DFT results

Zr2InN [P6_3/mmc, no. 194], Al(In) defect, 1 out of 8
functional: r2SCAN
lattice constant a: 3.283 Å
lattice constant c: 14.87 Å
mean distance from the doped site to its 12 nearest neighbours: 3.181 Å
change in volume per atom: -0.750 %

Mg2Si [Fm-3m], (111) surface, 7.3 Å film
functional: PBEsol
calculated smallest direct gap: 1.286 eV
expt.: bulk Mg2Si (Fm-3m): smallest direct gap = 2.17 eV (roughly, at 77 K, by reflectivity)

Mn2Fe2Pd3Ni [F222]
functional: r2SCAN
volume: 14 Å³ per atom

TiPt6Ga [P4/mmm, no. 123], N(i) (q = 0) defect, 32-atom simulation cell
functional: HSEsol
density of states within about 0.4 eV of the Fermi level: 0.365 states/eV per atom

Cd4Zn3SeTe6 [R3m, no. 160], Bi(Te) defect (site 3 of 6), 1 out of 18
functional: r2SCAN+rVV10
remark: doubtful: the moment doesn't fit the electron count, so bands are partly filled on this k-mesh
net spin moment of the cell: 0.556 μB
largest spin moment on one atom: 0.117 μB

Mo2IrRh5 [Amm2, no. 38]
functional: PBEsol
density of states within about 0.4 eV of the Fermi level: 0.764 states/eV per atom

SrPbAl2O6 [Fm-3m, no. 225]
functional: rSCAN
density of states within about 0.4 eV of the Fermi level: 0.572 states/eV per atom

IrNi [R-3m, no. 166], (10-10) surface, 5.3-Å-thick slab
functional: PBEsol+SOC
work function: 5.1 eV